monoclinic ordered In0.2Al0.8Sb0.2P0.8 in Cm by HSE06 (remark: doubtful) -> CBM effective mass 0.35 mₑ
orthorhombic HgZn2SSe2 in Imm2 by PET-OMat-S+D3(BJ) (machine-learned potential) -> volume per atom 23.6 Å3/atom
tetragonal Pt2Ge in I4/mmm by GGA-PBEsol -> ΔE_f -0.40 eV/atom
tetragonal Au3Li in P4/mmm by BEEF-vdW -> volume per atom 17.2 Å3/atom; vs observed: Au3Li (Pm-3m): volume 15.68 Å³/atom (diffraction)
In2Al3GaP6 in P1 by GGA-PBEsol -> ΔE_f -0.42 eV/atom
rhombohedral SrMgInZn in R3m by r²SCAN -> ρλ perpendicular to the c-axis 16.93 10⁻¹⁶ Ω m², ρ × λ parallel to the c axis 23.50 10⁻¹⁶ Ω m²
tetragonal Fe2CoNiPd4P4 in I-42m, shear strain of +4.5% between the [100] and [001] directions by WC -> N(E) within ~0.4 eV of E_F 0.389 states/eV per atom
BaSrMo2O8 in I-4m2 by GGA-PBEsol -> G_H 18.58 GPa, Young's modulus (Voigt–Reuss–Hill average) 50.58 GPa, elastic stiffness coefficient c11 110.8 GPa, elastic stiffness coefficient c12 21.70 GPa, elastic stiffness coefficient c13 36.49 GPa, elastic stiffness coefficient c33 144.6 GPa
BeCdSe2 in P-4m2, +0.5% biaxial strain in the (001) plane by GGA-PBEsol -> calculated bandgap energy 1.46 eV
SrMg5N2Sb2 in I4/mmm by SCAN -> volume per atom 18.2 Å3/atom
tetragonal WNi3Cd2 in P4/mmm by SevenNet-0 (machine-learned potential) (remark: without LO-TO splitting) -> highest-frequency Γ mode without LO–TO splitting 266 cm-1
monoclinic AuCdAlTe3 in Cm by GGA-PBEsol (remark: without LO-TO splitting) -> highest-frequency Γ mode without LO–TO splitting 316 cm-1
Ba2GaVO6 in Fm-3m by LDA (VWN) -> calculated minimum vertical band gap 1.549 eV
Er2AsO2 in I4/mmm by r²SCAN -> N(E) within ~0.2 eV of E_F 2.053 states/eV per atom, spin polarisation in the vicinity of the Fermi level -92.89 %, largest on-site spin moment 2.837 μB
monoclinic Cu2Ge3O8 in C2/m by PET-OMat-S (machine-learned potential) (remark: not the ground state) -> volume per atom 10.8 Å3/atom
rhombohedral ordered Hg0.2Zn0.8Se0.4Te0.6 in R3m, -1.2% axial strain in the [11-20] direction by GW (G0W0 from r2SCAN) -> calculated minimum vertical band gap 0.603 eV
tetragonal ordered TiRhSb0.5As0.5 in P-4m2 by GGA-PBEsol -> hole effective mass (harmonic mean over directions) 0.636 mₑ, G_H 60.31 GPa, Young's modulus (Voigt–Reuss–Hill average) 161.1 GPa, elastic stiffness coefficient c11 249.0 GPa, elastic stiffness coefficient c12 109.9 GPa
orthorhombic ordered Ba0.5Sr0.5 in Cmmm by GGA-PBEsol -> N(E) within ~0.2 eV of E_F 1.126 states/eV per atom, mean Fermi speed 3.221 10⁵ m/s, Drude plasma energy ħω_p averaged over directions 2.666 eV, ρ_0λ averaged over transport directions 27.40 10⁻¹⁶ Ω m²
wurtzite GaAs in P63mc by LDA (remark: without LO-TO splitting) -> highest-frequency Γ mode without LO–TO splitting 275 cm-1; vs observed: GaAs (P63mc): highest zone-centre phonon 267 cm⁻¹ (nanostructure, Raman scattering at room temperature)
orthorhombic PbHfO3 in Ima2 by SCAN+rVV10 -> volume per atom 14.8 Å3/atom; vs observed: PbHfO3 (Pbam): volume 14.12 Å³/atom (diffraction)
orthorhombic ordered Cd0.4Zn0.6S in Imm2 by r2SCAN+rVV10 -> calculated bandgap energy 2.03 eV
tetragonal YZnSi in I41md, with the lattice vectors of LaZnSi by r2SCAN+D3(BJ)-ATM+SOC -> N(E) within ~0.2 eV of E_F 0.403 states/eV per atom
cubic Ba2AlTaO6 in Fm-3m, with the lattice vectors of Sr2AlTaO6 by GGA-PBEsol (remark: without LO-TO splitting) -> highest-frequency Γ mode without LO–TO splitting 850 cm-1
tetragonal CsKSe in P42/mmc by HSE06 -> lowest zone-centre optic mode frequency (negative when imaginary) 45.48 cm-1
rhombohedral B2PSb in R3m by HSEsol -> calculated minimum vertical band gap 2.230 eV
tetragonal Zr2N in I41/amd by LDA -> N(E) within ~0.2 eV of E_F 0.422 states/eV per atom
Sc6CoNi3Zn2 in I4mm, +1.6% biaxial strain in the (001) plane, other dimensions held by optB86b-vdW -> N(E) within ~0.4 eV of E_F 0.737 states/eV per atom
monoclinic Mg2Li in C2/c by r²SCAN -> N(E) within ~0.2 eV of E_F 0.407 states/eV per atom, Drude plasma energy ħω_p averaged over directions 6.486 eV, ρ_0λ averaged over transport directions 11.51 10⁻¹⁶ Ω m²
Ca2ZnO3 in Pnma by AM05 -> calculated bandgap energy 3.03 eV
tetragonal Ba2RuRhGe2 in P-4m2 by vdW-DF-C09 -> lowest zone-centre optic mode frequency (negative when imaginary) 79.45 cm-1
chalcopyrite-type ZnSnP2, -0.8% axial strain in the [001] direction by GGA-PBEsol -> energy difference ΔE with respect to the unstrained lattice 0.329 meV/atom, axial stress under uniaxial loading (tensile positive) -0.585 GPa
triclinic CsC4N3 in P-1 by GGA-PBEsol -> hole effective mass (harmonic mean over directions) 3.465 mₑ, G_H 2.03 GPa, Young's modulus (Voigt–Reuss–Hill average) 5.66 GPa, max. Γ phonon freq. (computed cell) 2237 cm-1, VRH Poisson's ratio 0.397, longitudinal wave velocity of the polycrystalline aggregate 2.478 km/s